[r2SCAN+U] CoP2O6 (C2/c, #15), (001) surface, outermost layer 2 O, subsurface O and P: average surface formation energy = 0.86 J/m2, energy of filled surface states above the top of the valence band = 0.19 eV, average of the principal surface stresses (mean of both faces, tension positive) = -0.1 N/m
[DFT-r2SCAN] scandium platinum silicide ScPt2Si (Cmcm, #63), (130) surface, outermost layer Si, subsurface Sc: surface energy = 1.59 J/m2
[r2SCAN+rVV10 with HSE06 band edges] Ag2CdSnS4 (Pc), S vacancy, site 2a at 0.37 0.15 1.0 (remark: further charges may be stable): ZPL (e⁻ capture at q = +2) = 0.86 eV, reorganisation energy λ for electron capture by a centre of charge +2 = 0.45 eV, average phonon energy for electron capture in charge state +2 = 25 meV, lower-bound Huang-Rhys factor for capture of an electron by the defect with charge +2 = 17.7, classical barrier height E_b for radiationless electron capture at defect charge +2 = 0.10 eV, emission peak energy for radiative electron capture in charge state +2 = 0.42 eV
[r2SCAN+rVV10] La2TeS2 (P-3m1, #164), (01-11) surface, outermost layer S, subsurface La: isotropic surface stress f (tensile positive) = 1.3 N/m
[r2SCAN with HSE06 band edges] sulvanite Cu3NbS4 (P-43m, #215), Cu vacancy defect, in the growth environment that most promotes this defect: formation energy (E_F = E_g/2) = 0.05 eV
[r2SCAN with HSE06 band edges] bismuth zinc zirconium oxide Bi2ZnZrO6 (R3, #146), Bi-on-Zn antisite defect (remark: further charges may be stable): (+/-) level relative to the valence band maximum = 3.16 eV, (+/-) level's depth below the conduction band minimum = 1.10 eV
[DFT-r2SCAN] monoclinic HfO2 (P2_1/c, #14): calculated minimum direct band gap with spin-orbit coupling = 4.66 eV; vs experiment: smallest direct gap 5.61 eV (monoclinic, powder, 300 K, diffuse reflectance)
[r2SCAN with HSE06 band edges] chalcopyrite ZnGeP2 (I-42d, #122), Fe dopant on a Zn site: unpaired-spin count for q = +1 = 5, unpaired-spin count for q = 0 = 4, unpaired-spin count for q = -1 = 3
[r2SCAN with HSE06 band edges] breyite (CaSiO3) (P-1), N on O's site, site 2i at 0.45 0.69 0.86: unpaired-spin count for q = +2 = 1, unpaired-spin count for q = +1 = 0.00, unpaired-spin count for q = 0 = 1, unpaired-spin count for q = -1 = 0.00
[DFT-r2SCAN] Sr-Mg-In compound Sr3Mg2In (P-3m1, #164), (10-10) surface, outermost layer Sr2MgIn, subsurface Sr2Mg2: shift of the outer Mg atoms toward the vacuum, relative to the slab midplane = -0.17 Å, shift of the outer In atoms toward the vacuum, relative to the slab midplane = -0.52 Å
[DFT-r2SCAN] Sc4Cu3Ag (P4/mmm), (001) surface, ending in Sc over Cu, Sc, Cu, Sc and Cu: workfunction = 3.38 eV
[r2SCAN+rVV10 with HSE06 band edges] magnesium cadmium tin arsenide MgCdSn2As4 (I-4, #82), Cd vacancy defect, in the growth environment that most promotes this defect (remark: further charges may be stable): formation energy (E_F = E_g/2) = 1.94 eV